Simulation summary

## C8H10Br2MnN4O2 (space group C2/c)
HSE06 results
computed band gap: 2.75 eV

## trigonal BiB2O4F (space group P3_2, No. 145)
GW (G0W0@r2SCAN) results
computed band gap: 6.93 eV
experiment: band gap 4.43 eV (powder, 295 K, UV-Vis diffuse reflectance)

## triclinic C16H15NO5S (space group P-1, No. 2)
HSE06 results
computed band gap: 3.66 eV

## monoclinic vanadium(III) bromide (VBr3) (space group C2/c, No. 15)
HSE06 results
computed band gap: 2.58 eV

## trigonal RbTmSnBr6 (space group P312, No. 149)
HSE06 results
remark: 4f levels left out
computed band gap: 4.26 eV

## orthorhombic potassium phosphate tribasic (K3PO4) (space group Pnma, No. 62)
r2SCAN results
computed band gap: 4.76 eV

## monoclinic ordered Hf0.5Zr1.5Se3 (space group C2/m, No. 12)
r2SCAN results
computed band gap: 0.00 eV

## Ba2CaCu3F14 (space group C2/c)
HSE06 results
computed band gap: 2.05 eV

## Al2SnTe (space group I-42d)
HSE06 results
computed band gap: 1.64 eV

## ScH3 (space group Fm-3m)
HSE06 results
computed band gap: 0.00 eV

## SiSe2F5 (space group C2/m)
r2SCAN+rVV10 results
computed band gap: 0.00 eV

## orthorhombic Sr2Cu2FeAlO7 (space group Ima2, No. 46)
r2SCAN+U results
computed band gap: 1.39 eV